DFT results

Task: estimate the r2SCAN+rVV10 result for In1 Te3 (Cmcm).
Answer: shear modulus 15 GPa and Young's modulus 39 GPa

Task: estimate the DFT (r2SCAN) result for Al2 Fe1 U1 (Cmcm).
Answer: shear modulus 56 GPa and Young's modulus 143 GPa

Q: What does DFT (r2SCAN) give for TaVI6 (R3)?
A: The shear modulus is 6 GPa and the Young's modulus is 13 GPa.

Task: estimate the DFT (r2SCAN) result for Fe2Pt (I4/mmm).
Answer: shear modulus 38 GPa and Young's modulus 107 GPa

Task: estimate the r2SCAN+U result for indium vanadate (Cmcm).
Answer: shear modulus 45 GPa and Young's modulus 115 GPa

Q: What does r2SCAN+U give for Li3 O10 Ti2 V3 (C2/m)?
A: The shear modulus is 59 GPa and the Young's modulus is 149 GPa.

Q: What does DFT (r2SCAN) give for Hf7 O15 Sr1 (P-1)?
A: The shear modulus is 78 GPa and the Young's modulus is 202 GPa.

Q: What does DFT (r2SCAN) give for Ni3 Ta1 (Pmmn)?
A: The shear modulus is 90 GPa and the Young's modulus is 241 GPa.

Task: estimate the r2SCAN+rVV10 result for C1 Se1 Y2 (R-3m).
Answer: shear modulus 75 GPa and Young's modulus 182 GPa

Task: estimate the DFT (r2SCAN) result for Cr3C2 (Cmcm).
Answer: shear modulus 151 GPa and Young's modulus 373 GPa
In the lab, Cr3C2 (Pnma) shows a shear modulus of 182 GPa (polycrystal, ultrasonic interferometry). In the lab, Cr3C2 (orthorhombic, Pnma) shows a Young's modulus of 373 GPa (ceramic).

Q: What does DFT (r2SCAN) give for zinc silicate-III (Pnma)?
A: The shear modulus is 38 GPa and the Young's modulus is 100 GPa.

Q: What does DFT (r2SCAN) give for La5In2Bi2 (Cmce)?
A: The shear modulus is 21 GPa and the Young's modulus is 54 GPa.

Task: estimate the r2SCAN+rVV10 result for Cd3 S2 Te1 (Cmc2<sub>1</sub>).
Answer: shear modulus 15 GPa and Young's modulus 41 GPa

Q: What does DFT-PBEsol give for 2H-gallium phosphide?
A: The shear modulus is 52 GPa and the Young's modulus is 130 GPa.
In experiments on GaP (F-43m), the shear modulus is 55.3 GPa (isotropic average of measured elastic constants) and the Young's modulus is 139 GPa (polycrystal, 298 K).

Task: estimate the DFT (r2SCAN) result for La5 Sb4 Te1 (Immm).
Answer: shear modulus 32 GPa and Young's modulus 82 GPa

Q: What does r2SCAN+D4 give for Au2 Sb3 (R-3m)?
A: The shear modulus is 26 GPa and the Young's modulus is 71 GPa.

Q: What does DFT-PBEsol give for C1 Hf3 N2 (Immm)?
A: The shear modulus is 189 GPa and the Young's modulus is 460 GPa.

Task: estimate the DFT (r2SCAN) result for Co1 Si1 Tb1 (Pnma).
Answer: shear modulus 64 GPa and Young's modulus 156 GPa

Q: What does DFT (r2SCAN) give for C4 Ti1 V5 (C2/m)?
A: The shear modulus is 114 GPa and the Young's modulus is 293 GPa.

Q: What does r2SCAN+D4 give for P7 S16 Sb1 Se8 Zn8 (Cm)?
A: The shear modulus is 17 GPa and the Young's modulus is 43 GPa.

Q: What does DFT (r2SCAN) give for La5Al2 (Ibam)?
A: The shear modulus is 14 GPa and the Young's modulus is 36 GPa.

Q: What does r2SCAN+rVV10 give for Ba1 Pd2 Zn3 (Cmcm)?
A: The shear modulus is 26 GPa and the Young's modulus is 69 GPa.

Task: estimate the DFT (r2SCAN) result for Ca3 N3 Ta1 (Cmcm).
Answer: shear modulus 49 GPa and Young's modulus 124 GPa

Task: estimate the DFT (r2SCAN) result for Ba3 C3 N3 Rh1 (P6<sub>3</sub>/m).
Answer: shear modulus 22 GPa and Young's modulus 57 GPa